Simulation summary

| crystal | space group | case | method | remark | ΔHf [eV atom⁻¹] | lab value |
|---|---|---|---|---|---|---|
| orthorhombic ordered In0.75Al0.25Sb | Amm2, orthorhombic | - | PET-OMAD-S (machine-learned potential) | - | -0.1 | - |
| ZrO2 | Pca21 | - | r2SCAN | - | -3.7 | ZrO2 (phase not stated): formation enthalpy = -1100.6 kJ/mol (298 K) |
| orthorhombic Cs2SnBrI3 | Immm, orthorhombic | - | LDA | doubtful: it includes the strain energy of another functional's geometry | -1.4 | - |
| W3RuIr2 | P4/mmm | - | optB86b-vdW | doubtful: it includes the strain energy of another functional's geometry | -0.2 | - |
| monoclinic barium diselenite | C2/c, monoclinic | - | r2SCAN+D3(BJ) | - | -1.6 | - |
| tetragonal yttrium tantalate | I41/amd, tetragonal | - | MACE-MPA-0 (machine-learned potential) | - | -3.3 | YTaO4 (M' monoclinic, P2/c): formation enthalpy = -2067 kJ/mol (powder, 298 K, oxide melt solution calorimetry with literature oxide enthalpies) |
| orthorhombic CdZn2S2Te | Imm2, orthorhombic | - | LDA | doubtful: it includes the strain energy of another functional's geometry | -0.6 | - |
| Sr2Ni3 | Immm | - | HSE06 | doubtful: it includes the strain energy of another functional's geometry | 0.1 | - |
| orthorhombic Ba2Au2Sn | Immm, orthorhombic | - | r2SCAN+SOC | doubtful: it includes the strain energy of another functional's geometry | -0.8 | - |
| cubic La7Ac | Fm-3m, cubic | - | PBEsol | - | 0.0 | - |
| Al3BAs4 | Cm | - | GAM | - | 0.3 | - |
| monoclinic InAlPSb | P21/m, monoclinic | - | LDA | doubtful: it includes the strain energy of another functional's geometry | -0.1 | - |
| monoclinic Ti2VSe6 | C2/m, monoclinic | two-dimensional structure, 1 monolayer | optB88-vdW | doubtful: it includes the strain energy of another functional's geometry | -1.0 | - |
| rhombohedral CsLaTe2 | R-3m, rhombohedral | - | HSE06 | - | -1.7 | - |
| rhombohedral Pd3Au2In2Sn | R3m, rhombohedral | - | PET-OMAD-S (machine-learned potential) | - | -0.3 | - |
| hexagonal Ti4InSnC2 | P-6m2, hexagonal | - | SG4 | doubtful: it includes the strain energy of another functional's geometry | -0.8 | - |
| Ca4Ag4Bi3Sb | Pm | - | r2SCAN | - | -0.7 | - |
| monoclinic Cs4ZnCdSb2H2 | Pm, monoclinic | - | LDA | - | -0.4 | - |
| tetragonal Sc4Ru3Si | P4/mmm, tetragonal | - | PBEsol | - | -0.6 | - |
| BaIrAl2In2 | Pmc21 | - | PET-OMat-S (machine-learned potential) | - | -0.4 | - |
| Ba2Se3S | P1 | - | r2SCAN | - | -1.6 | - |
| orthorhombic Ni3AsS | Pmc21, orthorhombic | - | HSE06 | doubtful: it includes the strain energy of another functional's geometry | -0.3 | - |
| orthorhombic Ca4PbGeO8 | Cmmm, orthorhombic | - | r2SCAN | - | -2.4 | - |
| rhombohedral CsK3Ac4Cl16 | R-3m, rhombohedral | - | r2SCAN | - | -2.6 | - |